With PBE, we obtain for lanthanum yttrium aluminum oxide (LaYAl2O6) [#44] a density of 5.805 g/cm^3, an average distance from each atom to its closest neighbor of 1.998 angstrom, a cell parameter a of 5.341 angstrom, a unit-cell parameter b of 7.552 angstrom, a lattice parameter c of 5.358 angstrom and a mean distance between the yttrium site and the 5 closest atoms of 2.351 angstrom. Calculations on hafnium niobium zirconium sulfide (HfNbZr2S8) [#21] with PBE yield a density of 4.321 g/cm^3, an average distance from each atom to its closest neighbor of 2.496 angstrom, a cell parameter a of 7.128 angstrom, a unit-cell parameter b of 10.75 angstrom, a lattice parameter c of 7.124 angstrom and a mean distance between the niobium site and the 6 closest atoms of 2.483 angstrom. With PBEsol, we obtain for SrTiO3 [R3m] a formation energy from the elements of -3.24 eV per atom. Measurements on SrTiO3 (Pm-3m) find a formation enthalpy of -1671 kJ/mol (298 K, Kubaschewski's thermochemical tables). Calculations on Al8 S3 Se3 Te2 [#8] (-2.25% biaxial strain parallel to (100), zero out-of-plane strain) with rev-vdW-DF2 yield a conduction-band effective mass of 0.44 m₀.